According to rev-vdW-DF2, CuSnO2 (P4mm) (at 2 GPa) has a calculated band gap of 0.00 eV.

At the PBE level, PbTiSr2O6 (Amm2) (external pressure of 9 GPa) shows a hole mass (harmonic mean over directions) of 1.038 m_e.

According to AM05, ordered Sn0.0625Ge0.0625Si0.875 (P-42m) has a calculated band gap of 0.24 eV.

According to PBE, ordered Sn0.5Ge0.5Si2N4 (Pm) (+2.4% biaxial strain parallel to (001)) has a lattice constant a of 8.075 Å, a lattice constant b of 3.109 Å, a lattice constant c of 7.903 Å, a density of 4.030 g/cm³, a mean distance to the nearest neighbour of 1.780 Å and a shortest distance from Sn to its first shell of neighbours of 1.961 Å.

When Cu (Fm-3m) is measured, the shear modulus is 44 GPa (approximate value), the Young's modulus is 120 GPa (293 K, soft), the C11 is 168.3 GPa (fcc), the C12 is 121.4 GPa (fcc) and the C44 is 75.4 GPa (at room temperature, by averaging published measurements, on single crystals). According to MACE-MPA-0 (machine-learned potential), copper (Cu) has a shear modulus (Hill average) of 45.76 GPa, a Young's modulus (Hill average) of 122.9 GPa, an elastic constant C11 of 157.6 GPa, an elastic constant C12 of 117.4 GPa and an elastic constant C44 of 78.57 GPa.

Measurements on CuO2 (Fmmm) at ambient pressure find a volume of 18.93 Å³/atom (diffraction). According to LDA, copper peroxide (CuO2) (Cmcm) (external pressure of 10 GPa) has a volume of 8.2 Å³ per atom.

According to r2SCAN, ordered Ba0.5Ca0.5WO4 (I-4) (external pressure of 10 GPa) has a lattice constant a of 5.313 Å, a lattice constant c of 11.38 Å, a density of 6.955 g/cm³, a mean distance to the nearest neighbour of 1.897 Å, a shortest distance from Ba to its first shell of neighbours of 2.566 Å and a longest distance from Ba to its first shell of neighbours of 2.589 Å.

At the PBEsol level, NbWO4 (Cmmm) (ε_[010] = -0.5%, uniaxial) shows a volume of 11.2 Å³ per atom.

Measurements on unstrained AlPO4 (phase not stated) find an optical gap of 8.1 eV. At the PBEsol level, berlinite (aluminium phosphate) (P3221) (ε_[11-20] = -4.5%, uniaxial) shows a calculated band gap of 5.71 eV.

According to r2SCAN, ZrCoP2 (P4/nmm) has a density of states within about 0.2 eV of the Fermi level of 0.582 states/eV per atom.

According to r2SCAN, a sheet of PtZrS2Se2 has a hole mass (harmonic mean over directions) of 0.723 m_e.

At the PBE level, CuSc2NaO4 (C2/m) shows a calculated band gap of 2.72 eV.

According to r2SCAN, MgCuNi (P3m1) has a volume of 13.2 Å³ per atom.

According to PBE, FeMgSrH6 (F-43m) (remark: doubtful) has a hole mass (harmonic mean over directions) of 7.669 m_e.

At the PBE level, ordered Mg0.5Zn0.5O (P-4m2) (-0.5% biaxial strain parallel to (001)) shows a lattice constant a of 3.267 Å, a lattice constant c of 4.584 Å, a density of 4.131 g/cm³, a mean distance to the nearest neighbour of 1.990 Å, a shortest distance from O to its first shell of neighbours of 1.985 Å and a longest distance from O to its first shell of neighbours of 2.006 Å.

At the optB88-vdW level, ReNbS2Se2 (P-6m2) shows a density of states within about 0.2 eV of the Fermi level of 0.763 states/eV per atom.

At the PBE level, ordered Mg0.5Zn0.5Se (P3m1) (ε_[11-20] = +1.5%, uniaxial) shows a lowest optical phonon at the zone centre (negative if imaginary) of 53.30 cm⁻¹, a mean electronic relative permittivity of 5.883 and a long-wavelength refractive index (mean over directions) of 2.425.

At the r2SCAN level, ordered Hf0.5Ti0.5Si (P21/m) (+1.2% biaxial strain parallel to (001)) shows a density of states within about 0.2 eV of the Fermi level of 0.253 states/eV per atom, an energy relative to the unstrained cell of 3.997 meV/atom and a mean in-plane stress, positive in tension of 3.460 GPa.

When SiO2 (P3221) is measured, the volume is 12.56 Å³/atom (298 K, diffraction). According to PET-OMat-S (machine-learned potential), SiO2 (I41/amd) has a volume of 8.8 Å³ per atom.

At the PBEsol level, Zr2SSe2Te (P3m1) (+2% uniaxial strain along [1-100], other dimensions held) shows a density of states within about 0.4 eV of the Fermi level of 0.454 states/eV per atom.

According to PBEsol, Ag3Co3Fe2 (P4mm) (remark: doubtful: it includes the strain energy of another functional's geometry) has a formation energy of 0.27 eV per atom.

According to GFN1-xTB (tight binding), SnSi5Ge6 (C2) (remark: without LO-TO splitting) has a highest zone-center phonon of 344 cm⁻¹.

According to rVV10, manganese chloride (MnCl2) (R-3m) (same cell size and shape as CoCl2) has a lowest optical phonon at the zone centre (negative if imaginary) of 142.6 cm⁻¹.

According to PET-OMat-S (machine-learned potential), In2GaAlN4 (P3m1) has a shear modulus (Hill average) of 72.90 GPa, a Young's modulus (Hill average) of 186.8 GPa, an elastic constant C11 of 240.5 GPa, an elastic constant C12 of 91.72 GPa, an elastic constant C13 of 82.53 GPa and an elastic constant C33 of 288.4 GPa.

According to GFN1-xTB (tight binding), Ge7Si3 (R3m) (-0.8% biaxial strain in the (10-10) plane) has a volume of 23.4 Å³ per atom.

Measurements on SrTiO3 (cubic perovskite, Pm-3m) find a highest zone-centre phonon of 546 cm⁻¹ (earlier experimental reports). According to PBE, STO (SrTiO3) (Imma) (remark: without LO-TO splitting) has a highest zone-center phonon of 790 cm⁻¹.

At the PBE level, Ga3ScC3 (P63/mmc) shows a volume of 12.3 Å³ per atom.

According to PBEsol, Li5SbO5 (C2/m) (ε_[001] = +3%, uniaxial) has a calculated smallest direct gap of 3.250 eV.

At the r2SCAN level, SnNaP (P63mc) (remark: without LO-TO splitting) shows a highest zone-center phonon of 323 cm⁻¹.

According to MACE-MPA-0 (machine-learned potential), indium vanadate (InVO4) (I41/a) (ε_[110] = +0.75%, uniaxial) has an energy relative to the unstrained cell of 0.100 meV/atom and a uniaxial stress, positive in tension of 0.405 GPa.

According to PBE, NbAlPbLaO6 (F-43m) (-3% biaxial strain parallel to (001)) has a calculated band gap of 0.00 eV.

At the PBEsol level, TiMoW2Si5 (Cm) shows a formation energy of -0.39 eV per atom.